Crystal	Symmetry	Functional	ΔEf [eV per atom]	observed
B2 AuCd	Pm-3m	DFT-PBEsol	-0.18	formation enthalpy = -37.8 kJ/mol
K2SmF5	Pnma	DFT-r2SCAN	-3.74	-
YScO3	Pnma	r2SCAN+rVV10	-3.92	-
RbCuMnSe2	I-4m2	r2SCAN+rVV10	-0.96	-
ScMgCo4B4	Cmmm	DFT-r2SCAN	-0.39	-
orthorhombic Hf3AlO	Cmcm, #63	r2SCAN+rVV10	-1.34	-
tetragonal LiNd2Si2	P4/mbm, #127	DFT-r2SCAN	-0.67	-
hexagonal CaLaAuSi3	P6/mmm, #191	DFT-r2SCAN	-0.78	-